| Crystal | Symmetry | System | Functional | Remark | Result | experiment |
|---|---|---|---|---|---|---|
| spinel zinc gallate | Fd-3m, No. 227 | Cu incorporated on the Zn sublattice (CuZn), site fraction 1/4 | GGA-PBEsol | - | total spin moment per cell 1 Bohr magnetons; largest single-site spin moment (m_max) 0.592 Bohr magnetons | - |
| monoclinic KSbSe2 | P2/c, No. 13 | - | PET-MAD-S 1.6 (machine-learned potential) | - | Hill shear modulus 6.34 GPa; aggregate Young's modulus Y (VRH) 16.75 GPa; Poisson's ratio from the Hill-averaged bulk and shear moduli 0.322; polycrystalline longitudinal sound velocity 2.458 km s⁻¹; vt (polycrystal) 1.261 km s⁻¹; elastic-constant Debye temperature TD 130.8 K | - |
| tetragonal HZO | I4_1/a, No. 88 | - | GGA-PBE | - | largest normal-mode wavenumber at the simulation cell's Brillouin-zone center 692.8 cm⁻¹; formation energy referenced to the P42/nmc phases of ZrO2 and HfO2 0.660 meV per atom | - |
| tetragonal NiCoHfSi2 | I-4m2, No. 119 | - | vdW-DF-cx | - | magnetization M 0.00 Bohr magnetons per atom | - |
| wurtzite mercury sulfide | - | - | GGA-PBE | doubtful | E_f -0.13 eV/atom | HgS (α (cinnabar), P3121): formation enthalpy = -58.2 kJ/mol (298 K) |
| Mo2Cr | I4/mmm | (110) surface, 4.3 Å film | PET-OMat-S (machine-learned potential) | - | surface energy σ 2.64 J m-2 | - |
| rhombohedral Hf2CN | R-3m, No. 166 | (11-20) surface plane, 8.0-Å-thick slab | GGA-PBEsol | - | surface energy σ 3.49 J m-2 | - |
| orthorhombic HgAg2Sr | Cmcm, No. 63 | (001) surface plane, 11.3-Å-thick slab | RPBE | - | E_vac − EF 2.94 eV | - |
| trigonal Al2GaSb3 | P3m1, No. 156 | (11-20) surface plane, 6.5-Å-thick slab | HSE | - | calculated direct gap Eg,dir 0.782 eV | - |
| tetragonal Ru2CeSi2 | I4/mmm, No. 139 | (100) surface plane, 6.2-Å-thick slab | PET-OMat-S (machine-learned potential) | - | surface energy σ 1.99 J m-2 | - |
| FeB | Pnma | - | GGA-PBEsol | - | magnetization M 0.56 Bohr magnetons per atom | saturation moment per atom = 0.56 μB (FeB type, bulk magnetic measurements) |
| 2H-tungsten ditelluride | - | - | revPBE | - | harmonic mean of the directional hole effective masses 0.486 m₀ | - |
| 2H-lanthanum dibromide | P6_3/mmc, No. 194 | sheet, 1 layer thick | GGA-PBEsol | - | electronic density of states near the Fermi level (within about 0.2 eV) 1.470 states/eV per atom | - |
| monoclinic Sn2Si3C4Ge | Cm, No. 8 | neutral C monovacancy (VC) (site 2 of 4), relative to the pure elements, supercell of 30 atoms | GGA-PBEsol | - | defect formation enthalpy ΔHf 1.01 eV | - |
| orthorhombic CsO3Cl | Pmn2_1, No. 31 | (100) surface plane, 9.8-Å-thick slab | HSE06@PBE | - | ionisation energy 7.34 eV | - |
| trigonal In3As2Sb | P3m1, No. 156 | - | PBE+D3 | - | calculated occupied-unoccupied gap 0.000 eV | - |
| tetragonal In2PSb | P-4m2, No. 115 | neutral P antisite on the In site (PIn) (next to 4 P), relative to the pure elements, supercell of 32 atoms | MACE-MPA-0 (machine-learned potential) | - | defect formation enthalpy ΔHf 1.76 eV | - |
| moncheite (platinum ditelluride) | - | (10-10) surface plane, 14.0-Å-thick slab | GGA-PBE | - | E_vac − EF 4.87 eV | PtTe2 (1T, P-3m1): work function = 4.65 eV (single crystal, (001) face, ultraviolet photoelectron spectroscopy) |
| Pd2Ni2GeSi3 | Pm | neutral Si vacancy (site 3 of 3), 32-atom cell, from the pure elements | PET-OMAD-S (machine-learned potential) | - | defect formation enthalpy ΔHf 1.46 eV | - |
| Cu3Sn | P63/mmc | - | GGA-PBE | - | electronic density of states near the Fermi level (within about 0.2 eV) 0.266 states/eV per atom | - |
| tetragonal hafnium titanate | I4_1/a, No. 88 | - | r²SCAN | doubtful: it includes the strain energy of another functional's geometry | formation energy referenced to the P42/nmc phases of HfO2 and TiO2 -62.11 meV per atom | - |
| Janus PtSSe | P3m1 | sheet, 1 layer | DFT-LDA | doubtful | ionisation energy 5.77 eV | - |
| wurtzite aluminum arsenide | - | - | GGA-PBEsol | - | atomic volume 23.0 A^3/atom | AlAs (F-43m): volume = 22.67 Å³/atom (diffraction) |
| trigonal Zn2PBr | P3m1, No. 156 | - | r2SCAN+D4+SOC | - | atomic volume 23.5 A^3/atom | - |